Simulation summary

crystal  symmetry  system  functional  cell volume per atom [A^3/atom]  experimental value
ordered Sn₀.₅Ge₀.₂₅Si₀.₂₅  R3m  -  rev-vdW-DF2  28.6  -
Nb₂O₅  Pmmn  (001) biaxial strain, ε = +1.2%  SevenNet-l3i5 (machine-learned potential)  14.9  unstrained Nb2O5 (C2/c): volume 11.91 Å³/atom (diffraction)